Calculations on VRe2 (Fd-3m) (on the lattice of VMn2) with DFT-PBEsol yield a calculated band-gap energy of 0.00 eV.
Calculations on Ga2TeSe (P63mc) with GW (G0W0@HSE06) yield a calculated Eg^dir of 1.753 eV. Experimentally, GaTe0.5Se0.5 (alloy, monoclinic, C2/m) has a band gap of 1.8 eV (nanostructure, photoluminescence).